{"formula": "Hf3Co2Pd2Si5", "sg": "Pmm2, #25", "xc": "r2SCAN meta-GGA", "density of states within about 0.4 eV of the Fermi level [states/eV per atom]": 0.409}
{"formula": "Lu2Ni2O7", "sg": "Fd-3m, #227", "xc": "BEEF-vdW", "shear modulus (Hill average) [GPa]": 102.0, "Young's modulus (Hill average) [GPa]": 257.7, "elastic constant C11 [GPa]": 308.7, "elastic constant C12 [GPa]": 116.8, "elastic constant C44 [GPa]": 106.3}
{"formula": "β-MoSi2", "sg": "P6222", "case": "+0.8% biaxial strain in the (10-10) plane", "xc": "PET-OMat-S+D3(BJ) (machine-learned potential)", "volume [Å³ per atom]": 13.2, "lab value": "unstrained MoSi2 (I4/mmm): volume 13.42 Å³/atom (diffraction)"}
{"formula": "Ti3WCo2Ge3", "sg": "Amm2, #38", "xc": "SevenNet-l3i5 (machine-learned potential)", "shear modulus (Hill average) [GPa]": 45.22, "Young's modulus (Hill average) [GPa]": 124.8, "Poisson's ratio (Hill average)": 0.380, "longitudinal speed of sound in a polycrystal [km/s]": 5.267, "transverse speed of sound in a polycrystal [km/s]": 2.317, "elastic Debye temperature [K]": 319.2}